Computed values

Within r2SCAN meta-GGA, epsilon-zirconium dihydride [I4/mmm] is found to have a density of states within about 0.2 eV of the Fermi level of 0.200 states/eV per atom, a mean Fermi velocity of 4.416 10⁵ m/s, a Drude plasma energy (mean over directions) of 3.756 eV, a Drude plasma energy (in the basal plane) of 3.724 eV, a Drude plasma energy (along c) of 3.818 eV and a resistivity times mean free path, ρλ (mean over directions) of 19.38 10⁻¹⁶ Ω m².
AgCu2In [P-6m2] was studied in rev-vdW-DF2 (remark: doubtful), where its mean Fermi velocity equals 9.768 10⁵ m/s.
xenotime yttrium phosphate [I41/amd] was studied in DFT-LDA, where its volume equals 12 Å³ per atom. As measured, it has a volume of 11.94 Å³/atom (diffraction).
NaZnGe [P4/nmm] was studied in DFT (PBE), where its volume equals 21 Å³ per atom.
Within revPBE, RuRhAl2 [P4/mmm] is found to have a calculated band gap of 0.0 eV.
zinc-blende BeS [F-43m] (+1% uniaxial strain along [110], other dimensions held) was studied in DFT (PBEsol), where its energy relative to the unstrained cell equals 0.693 meV/atom and its uniaxial stress, positive in tension equals 1.904 GPa.
AgAuS [Cmcm] was studied in PBEsol0, where its calculated smallest direct gap equals 1.641 eV.
SrRh2 [Fd-3m] was studied in DFT-LDA, where its density of states within about 0.2 eV of the Fermi level equals 1.113 states/eV per atom.
HfNi2Ga [Fm-3m] was studied in DFT (PBEsol), where its volume equals 13 Å³ per atom. As measured, HfNi2Ga (Fm-3m) has a volume of 13.81 Å³/atom (diffraction).
theta-TaN [P-6m2] (+2.25% uniaxial strain along [1-100], other dimensions held) was studied in PET-OMat-S (machine-learned potential) (remark: without LO-TO splitting), where its highest zone-center phonon equals 509 cm⁻¹.
rocksalt cesium hydride [Fm-3m] was studied in DFT (PBEsol), where its Poisson's ratio (Hill average) equals 0.205, its longitudinal speed of sound in a polycrystal equals 2.366 km/s, its transverse speed of sound in a polycrystal equals 1.442 km/s and its elastic Debye temperature equals 151.5 K.
Within DFT (PBEsol), antifluorite Rb2Te [Fm-3m] is found to have a shear modulus (Hill average) of 5.68 GPa, a Young's modulus (Hill average) of 14.84 GPa, an elastic constant C11 of 21.10 GPa, an elastic constant C12 of 8.60 GPa and an elastic constant C44 of 5.33 GPa.
Within DFT (PBE), A15 Mo3Si [Pm-3n] is found to have a density of states within about 0.2 eV of the Fermi level of 0.511 states/eV per atom.
Within r2SCAN meta-GGA, zincblende gallium phosphide (-0.8% equibiaxial strain in (001)) is found to have an electron effective mass of 0.30 electron masses. Measurements on GaP (F-43m) find an electron mass of 0.25 m_e (n-type, cyclotron mass, B along [100], pulsed-field cyclotron resonance).
rock-salt CsBr [Fm-3m] was studied in DFT (PBE) (remark: without LO-TO splitting), where its highest zone-center phonon equals 64 cm⁻¹. As measured, CsBr (Pm-3m) has a highest zone-centre phonon of 76.39 cm⁻¹ (measured phonon dispersion).
Within PBEsol on HSE06 bands + spin-orbit coupling, GaAlN2 [R3m] is found to have an electron mobility at 300 K (mean over directions) of 1311 cm²/(V s), an electron mobility at 300 K (in the basal plane) of 1299 cm²/(V s), an electron mobility at 300 K (along c) of 1335 cm²/(V s), a hole mobility at 300 K (mean over directions) of 60.50 cm²/(V s), a hole mobility at 300 K (in the basal plane) of 82.89 cm²/(V s) and a hole mobility at 300 K (along c) of 15.71 cm²/(V s). In the lab, Al0.5Ga0.5N (alloy, P63mc) shows an electron mobility of 74 cm²/(V s) (film, 4.4e+18 carriers per cm³, n-type, Si-In co-doped) and an electron mobility of 33.6 cm²/(V s) (film, doped, 1.4e+18 carriers per cm³, 295 K, Hall mobility, van der Pauw Hall effect). In the lab, Al0.5Ga0.5N (alloy, wurtzite, P63mc) shows a hole mobility of 2.7 cm²/(V s) (film, 2.2e+17 carriers per cm³, p-type, Mg-doped, on AlN/sapphire template).